Simulation summary

Crystal  Space group  Case  expt.  Functional  Remark  Result
Ga7PAs6  #160  on the lattice of Al7PAs6  -  rev-vdW-DF2  -  harmonic mean of the directional hole effective masses 0.069 m_0
BaSr3S4  #123  -  -  DFT-PBEsol  -  harmonic mean of the directional hole effective masses 0.512 m_0; isotropic shear modulus μ (Hill approximation) 31.49 GPa; Hill Young's modulus E_H 78.37 GPa; single-crystal elastic constant C11 90.45 GPa; single-crystal elastic constant C12 44.39 GPa
Na2MgHgF6  #146  R3 order with 77% unlike pairs  -  DFT-r2SCAN  doubtful  harmonic mean of the directional hole effective masses 5.551 m_0
UBi2O6  P-3m1  +1% biaxial strain in the (0001) plane  -  DFT-PBEsol  -  harmonic mean of the directional hole effective masses 1.470 m_0; strain energy 2.046 meV per atom; average in-plane normal stress (+ tensile, − compressive) 2.398 GPa
C4H10N2O4  #56  -2% biaxial strain in the (010) plane  -  r2SCAN+D3(BJ)-ATM  doubtful  harmonic mean of the directional hole effective masses 6.357 m_0
C7H7ClO4  #2  -  -  mBJ  doubtful  harmonic mean of the directional hole effective masses 4.707 m_0
cubic CsPbBr3  Pm-3m  +1% uniaxial strain along [110]  unstrained CsPbBr3 (Pnma): hole mass = 0.24 m_e (single crystal, angle-resolved photoelectron spectroscopy)  SCAN  -  harmonic mean of the directional hole effective masses 0.166 m_0; strain energy 0.169 meV per atom; axial stress under uniaxial loading (tensile positive) 0.146 GPa
AgHS  #26  -  -  GLLB-SC  -  harmonic mean of the directional hole effective masses 0.613 m_0